Computed values

InF (P4/nmm) was studied in r2SCAN+U, where its calculated bandgap equals 1.63 eV.
TlSbO3 (I213) was studied in HSE, where its calculated bandgap equals 3.27 eV.
RbBaF3 (R-3) was studied in HSE, where its calculated bandgap equals 7.64 eV.
Within r²SCAN, CsNaSiO3 (R3m) is found to have a calculated bandgap of 2.79 eV.
TeOF2 (Pnma) was studied in r2SCAN+rVV10, where its calculated bandgap equals 4.26 eV.
BaPS3 (P21/c) was studied in HSE, where its calculated bandgap equals 4.27 eV. In the lab, BaPS3 (P21/c) shows a band gap of 4.3 eV (powder, 295 K, UV-vis diffuse reflectance).
Within r2SCAN+rVV10, FeOCl·H2O (P21) is found to have a calculated bandgap of 2.10 eV.
TaB3 (R-3m) was studied in r²SCAN, where its calculated bandgap equals 0.00 eV.
Within HSE, Al3AsO6 (P-3) is found to have a calculated bandgap of 5.43 eV.
Within HSE, RbAlSb2 (P42/ncm) is found to have a calculated bandgap of 1.45 eV.
Within r2SCAN+rVV10, Ruddlesden–Popper LiLaTiO4 is found to have a calculated bandgap of 2.87 eV.
Within HSE06+D3, WO2I2 (C2/c) is found to have a calculated bandgap of 0.69 eV.